First-principles data

Al₂WO₆ (space group P3̄1m, trigonal) (under 7.5 GPa) was studied in r²SCAN, where its a-axis lattice constant equals 4.714 Å, its unit-cell edge length c equals 4.236 Å, its density ρ equals 6.800 g/cc, its ⟨d_NN⟩ equals 1.879 Å, its shortest center-to-vertex distance in the W coordination polyhedron equals 1.914 Å and its distance from W to its farthest first-shell neighbor equals 1.914 Å.
MgZnO₂ (space group Pmmn, orthorhombic) (ε_biax = -1.5% in the (100) plane) was studied in r²SCAN, where its a-axis lattice constant equals 3.033 Å, its b-axis lattice constant equals 4.168 Å, its unit-cell edge length c equals 5.899 Å, its density ρ equals 5.418 g/cc, its ⟨d_NN⟩ equals 2.084 Å and its shortest center-to-vertex distance in the O coordination polyhedron equals 2.084 Å.
CdMg₄O₅ (space group I4̄m2, tetragonal) was studied in r²SCAN, where its a-axis lattice constant equals 3.286 Å, its unit-cell edge length c equals 23.45 Å, its density ρ equals 3.798 g/cc, its ⟨d_NN⟩ equals 1.998 Å, its shortest center-to-vertex distance in the Mg coordination polyhedron equals 1.971 Å and its distance from Mg to its farthest first-shell neighbor equals 1.985 Å.
In experiments on YPb2 (Cmcm), a = 4.55, b = 16.46, c = 4.45 Å (diffraction, on the paper's own axes). YPb₂ (space group Cmcm, orthorhombic) (ε_biax = -0.75% in the (100) plane) was studied in r²SCAN, where its a-axis lattice constant equals 4.552 Å, its b-axis lattice constant equals 16.69 Å, its unit-cell edge length c equals 4.461 Å, its density ρ equals 9.867 g/cc, its ⟨d_NN⟩ equals 3.186 Å and its shortest center-to-vertex distance in the Y coordination polyhedron equals 3.226 Å.
Within GGA-PBEsol, MgHgO₂ (space group C2/c, monoclinic) is found to have an a-axis lattice constant of 12.47 Å, a b-axis lattice constant of 3.140 Å, a unit-cell edge length c of 5.714 Å, a density ρ of 8.184 g/cc, a ⟨d_NN⟩ of 2.037 Å and an angle β between the conventional lattice vectors a and c of 111.2 deg.
Hf₂ZrTi₃N₆ (space group C2/m, monoclinic) (under 12 GPa) was studied in r²SCAN, where its a-axis lattice constant equals 5.337 Å, its b-axis lattice constant equals 9.245 Å, its unit-cell edge length c equals 5.292 Å, its density ρ equals 9.129 g/cc, its ⟨d_NN⟩ equals 2.141 Å and its shortest center-to-vertex distance in the N coordination polyhedron equals 2.115 Å.
Within HSE, Zn₃S₂Te (space group I4̄m2, tetragonal) (ε_biax = +3.6% in the (001) plane) is found to have an a-axis lattice constant of 4.163 Å, a unit-cell edge length c of 16.14 Å, a density ρ of 4.604 g/cc, a ⟨d_NN⟩ of 2.447 Å, a shortest center-to-vertex distance in the Te coordination polyhedron of 2.621 Å and a distance from Te to its farthest first-shell neighbor of 2.621 Å.
Pd₄CuGaAs (space group P4/mmm, tetragonal) was studied in r²SCAN, where its a-axis lattice constant equals 3.980 Å, its unit-cell edge length c equals 6.650 Å, its density ρ equals 9.994 g/cc and its ⟨d_NN⟩ equals 2.569 Å.